Crystal  Symmetry  System  Theory  Remark  Result  experiment
Cr2Te2BrI  Pmm2  AFM stacking of FM (110) layers  DFT (LDA)  -  highest spin moment of any atom 2.804 μ_B  -
MgVI4  C2/m  uud state  rev-vdW-DF2  -  highest spin moment of any atom 2.582 μ_B; energy with respect to the calculation started from parallel spins 2.138 meV per V atom  -
VInSbF6  P3  parallel (FM) spin order  DFT (PBEsol)  -  highest spin moment of any atom 2.121 μ_B  -
Ag2CuF4  Cmce  +1% equibiaxial strain in (001)  RS-DDH  -  highest spin moment of any atom 0.786 μ_B  -
Cd2Mn2SSe3  P1  +2.4% [001] uniaxial strain, lateral dimensions fixed  CAM-B3LYP  -  highest spin moment of any atom 4.494 μ_B  -
C10H24Cu2N4O8  P-1  -  TPSS  not the ground state  highest spin moment of any atom 0.000 μ_B  -
K2CuC2O6  Fdd2  at 9 GPa  HLE16  -  highest spin moment of any atom 0.474 μ_B  -
Na2Li2IrO4  C2/m  -  DFT (PBEsol)  -  highest spin moment of any atom 0.504 μ_B  -
WNi7  Fm-3m  uniaxial [111] strain of +2.4%  OFR2  doubtful  highest spin moment of any atom 0.755 μ_B  -
CsRbMgCrH6  P3m1  ferromagnetic configuration  DFT (PBEsol)  -  highest spin moment of any atom 1.498 μ_B  -
CrB2  Cmmm  AFM ↑↓↑↓  DFT (LDA)  -  highest spin moment of any atom 0.978 μ_B  CrB2 (hexagonal C32 (AlB2-type), P6/mmm): ordered moment = 0.5 μB (single crystal, for Cr, neutron scattering)
NaFeO3  R-3  -  LAK  -  highest spin moment of any atom 2.649 μ_B  -
Li4CoSn2S7  C2  -  DFT (PBEsol)  -  highest spin moment of any atom 2.123 μ_B  -
C10H24N2NiO6  C2  at 2 GPa  TASK  -  highest spin moment of any atom 1.683 μ_B  -
SrCu3Si4O12  Im-3  -  vdW-DF2  -  highest spin moment of any atom 0.601 μ_B  -
La2CrAlO6  P4/mmm  -  hybrid DFT (HSE06)  not the ground state  highest spin moment of any atom 2.496 μ_B  -
RbKMoCl4Br2  C2  -2.4% uniaxial strain along [001]  DFT (r2SCAN)  -  highest spin moment of any atom 1.500 μ_B; strain energy Es 1.103 meV atom⁻¹; uniaxial stress (tension positive) -0.497 GPa  -
RbVBr3  P63/mmc  -1.5% uniaxial strain along [1-100]  DFT (PBEsol)  -  highest spin moment of any atom 2.589 μ_B; strain energy Es 0.608 meV atom⁻¹; uniaxial stress (tension positive) -0.412 GPa  unstrained RbVBr3 (hexagonal, P63/mmc): ordered moment = 1.5 μB (for V, extrapolated to 0 K)
Gd2Mn2O7  C2/m  -  hybrid DFT (HSE06)  -  highest spin moment of any atom 6.866 μ_B  -
Ba2LaRuO6  P-1  -  DFT (PBEsol)  -  highest spin moment of any atom 1.959 μ_B  ordered moment = 1.96 μB (powder, for Ru, neutron diffraction)
Ba2UMnS6  Fm-3m  +1.5% uniaxial strain along [110]  hybrid DFT (HSE06)  -  highest spin moment of any atom 4.225 μ_B  -
Mg3Mn3Se2Te4  P3m1  -  vdW-DF  -  highest spin moment of any atom 4.707 μ_B  -
EuSe2  P4/nmm  on the lattice of LaSe2  HSEsol  -  highest spin moment of any atom 6.499 μ_B  -
Lu2IrCrO8  Cmmm  -  hybrid DFT (HSE06)  -  highest spin moment of any atom 1.321 μ_B  -